Simulation summary

We ran PET-OMAD-S+D3(BJ) (machine-learned potential) on BiAsSe2Te (P21/m) (at 3 GPa) (remark: without LO-TO splitting) and found that its highest Γ-point phonon frequency is 207 cm-1.

When Rh$_{6}$Lu$_{2}$YCa$_{3}$ (Cmmm) is calculated with r2SCAN+D3(BJ)-ATM, the E$_{form}$ is -0.7 eV per atom.

When Cr$_{2}$LaSiGeC (P4mm) is calculated with MACE-MPA-0 (machine-learned potential) (remark: doubtful: the cell and its end members may not have kept one structure), the mixing energy relative to LaCr$_{2}$Si$_{2}$C and LaCr$_{2}$Ge$_{2}$C in the P4/mmm structure is 3.125 meV/atom.

When SnMgNa$_{2}$Te$_{4}$ (P2/m) is calculated with PET-OMAD-S (machine-learned potential), the bulk modulus K is 31 GPa.

When BiN$_{2}$F$_{5}$ (Immm) is calculated with HSE06+D3(BJ) (remark: doubtful), the harmonic average of the effective mass of holes over crystal directions is 6.913 mₑ.

We ran WC on TaNbWMo (P4mm) and found that its volume is 16 Å³/atom.

We ran r2SCAN+D3(BJ)-ATM on Cs$_{2}$HOCl (P2$_{1}$/m) (in the unit cell of Rb$_{2}$HOCl) (remark: without LO-TO splitting) and found that its highest Γ-point phonon frequency is 3775 cm-1.

When Al$_{5}$Cu$_{4}$Rh (P4/m) is calculated with PET-OMAD-S (machine-learned potential) (remark: doubtful: it relaxed to a cell whose proportions differ from the given one's by over 8%), the wavenumber of the lowest-lying optical phonon at the Brillouin zone centre (negative if imaginary) is 99.99 cm-1.

We ran r2SCAN on Na3RbAg2Bi2 (Pm) (remark: doubtful) and found that its mean electronic dielectric constant ε$_{∞}$ is 10.63 and its n$_{∞}$ (orientational average) is 3.260.

When BiCdLiF$_{6}$ (P3) is calculated with PBEsol (remark: doubtful: two programs disagree under PBEsol), the static dielectric constant κ is 25.

When LiBeAs (P63mc) is calculated with BEEF-vdW, the E$_{form}$ is -0.4 eV per atom.

When Al2BP2As (I-4m2) (+2% uniaxial strain along [100], other dimensions held) is calculated with PBEsol, the ΔE vs. the undeformed cell is 3.740 meV/atom and the longitudinal stress in uniaxial tension (+) or compression (−) is 3.313 GPa.

We ran EAM (force field) on Al$_{4}$CuTi (P4/mmm) (remark: doubtful: it relaxed to a cell whose proportions differ from the given one's by over 8%; without LO-TO splitting) and found that its highest Γ-point phonon frequency is 281 cm-1.

We ran PET-OMAD-S (machine-learned potential) on Al$_{3}$NPAs (P3m1) and found that its bulk modulus K is 92 GPa.

We ran optB86b-vdW on Al$_{2}$PtRu$_{2}$Ti (Cmmm) (remark: doubtful: it includes the strain energy of another functional's geometry) and found that its E$_{form}$ is -0.9 eV per atom.

When VMoN$_{2}$ (P$\bar{6}$) is calculated with PET-MAD-S 1.6 (machine-learned potential) (remark: without LO-TO splitting), the highest Γ-point phonon frequency is 594 cm-1.

We ran MN15 on NbBiBa$_{2}$O$_{6}$ (R$\bar{3}$) and found that its theoretical band gap is 4.9 eV. In the lab, NbBiBa2O6 (double perovskite, R-3) shows a band gap of 2.8 eV (film, 300 K, UV-vis-NIR absorption).

When Ru$_{2}$BaS$_{4}$O$_{2}$ (C2) is calculated with PBEsol, the wavenumber of the lowest-lying optical phonon at the Brillouin zone centre (negative if imaginary) is 65.85 cm-1.

We ran r2SCAN on ordered MoSi$_{0.75}$Ge$_{0.25}$ (C2/m) and found that its mass per unit volume is 7.570 g/cc, its mean NN distance is 2.506 angstrom, its length of lattice vector a is 11.83 angstrom, its cell length b is 6.601 angstrom, its unit cell dimension c is 3.153 angstrom and its ∠(a, c) of the conventional cell is 105.4 °.

When TaSi5C4Ge2 (P3m1) is calculated with vdW-DF-cx (remark: doubtful: it includes the strain energy of another functional's geometry), the E$_{form}$ is 0.2 eV per atom.

When LiO (lithium peroxide) (P$\bar{6}$2m) (uniaxially strained by +3% along [1$\bar{1}$00]) is calculated with LDA, the volume is 8 Å³/atom. As measured, unstrained LiO (P63/mmc) has a volume of 8.37 Å³/atom (diffraction).

When CsNbCl6 (R-3m) is calculated with r2SCAN, the length of lattice vector a is 6.924 angstrom, the unit cell dimension c is 18.86 angstrom, the mass per unit volume is 2.789 g/cc and the mean NN distance is 2.556 angstrom.

When Al$_{2}$CuRh (P6$_{3}$mc) is calculated with MACE-MPA-0 (machine-learned potential) (remark: without LO-TO splitting), the highest Γ-point phonon frequency is 359 cm-1.

We ran HSE06 on wurtzite boron phosphide (P6$_{3}$mc) and found that its theoretical minimum direct band gap is 3.654 eV. When BP (F-43m) is measured, the smallest direct gap is 4.25 eV (film, photo- and electroreflectance).